Computed values

Task: estimate the LDA result for Ag2 Cl6 Re1 (space group R-3).
Answer: maximum spin magnetic moment on a single atom 2.304 Bohr magnetons

Q: What does GGA-PBEsol give for a sheet of Cd1 Se1 Si1 Te2 (+1% uniaxial strain in its plane, at right angles to a shortest lattice vector) (remark: doubtful)?
A: The vacuum work function is 4.74 eV.

Q: What does EAM (force field) give for Al3 Mo1 Ti4 (space group Cm) (remark: doubtful)?
A: The incompressibility is 85 GPa.

Task: estimate the GGA-PBEsol result for B2 HfRu (space group Pm-3m) (-2% biaxial strain in the (110) plane).
Answer: mean density of states in a window of roughly ±0.2 eV centred on EF 0.224 states/eV per atom, total energy per atom referenced to zero strain 15.72 meV/atom and average in-plane stress (σxx + σyy)/2 (tensile > 0) -7.904 GPa

Q: What does PET-OMat-S (machine-learned potential) give for Co4 Ge1 Si3 (space group R3)?
A: The cell volume per atom is 11.3 Å³/atom.

Q: What does GGA-PBE give for TiBiAl2O6 (space group R32) (remark: doubtful: it includes the strain energy of another functional's geometry)?
A: The ΔHf is -2.34 eV per atom.

Q: What does PET-OMat-S (machine-learned potential) give for TaPt2Si3 (space group Pmc21) (remark: without LO-TO splitting)?
A: The top zone-centre optical mode is 390 cm^-1.

Q: What does GGA-PBEsol give for C1 Si2 Sn1 (space group Pmm2) (at 2.5 GPa)?
A: The lattice constant a is 3.189 Å, the b is 3.902 Å, the unit-cell edge length c is 5.413 Å, the mass density is 4.607 g cm⁻³, the average nearest-neighbor distance is 2.083 Å and the shortest Sn nearest-neighbour distance is 2.218 Å.

Task: estimate the WC result for a sheet of WTe2 (tungsten(IV) telluride) (+3% uniaxial strain along a shortest lattice vector, other dimensions held).
Answer: conduction-band effective mass 0.29 m_e

Task: estimate the HSE06@PBE result for a sheet of GeS (-0.75% uniaxial strain along a shortest lattice vector).
Answer: theoretical minimum direct band gap 2.582 eV

Task: estimate the GGA-PBE result for Ge1 Pt3 Si2 Ti3 (space group P-6) (+1.12% shear strain between [1-100] and [0001]).
Answer: total energy per atom referenced to zero strain 0.548 meV/atom and stress in shear 1.029 GPa

Task: estimate the PET-OMAD-S (machine-learned potential) result for Mo1 O12 W3 (space group P4) (-1% biaxial strain in the (001) plane).
Answer: cell volume per atom 13.4 Å³/atom

As measured, unstrained RbBr (Fm-3m) has a band gap of 7.2 eV.
Q: What does GW (G₀W₀@PBE) give for rocksalt rubidium bromide (space group Fm-3m) (-3% uniaxial strain along [001], other dimensions held)?
A: The theoretical Eg is 6.80 eV.

Q: What does GLLB-SC give for Cd2SeTe (space group P-4m2)?
A: The theoretical Eg is 1.22 eV.

Task: estimate the optB88-vdW result for Se3 Si1 Zn1 (space group Cm) (at 0.5 GPa).
Answer: orientationally averaged effective hole mass (harmonic average) 0.525 m_e

When unstrained Mg (P63/mmc) is measured, the volume is 23.79 Å³/atom (diffraction).
Q: What does PBE+D3(BJ) give for hcp Mg (space group P63/mmc) (-1.5% biaxial strain in the (10-10) plane)?
A: The cell volume per atom is 21.1 Å³/atom.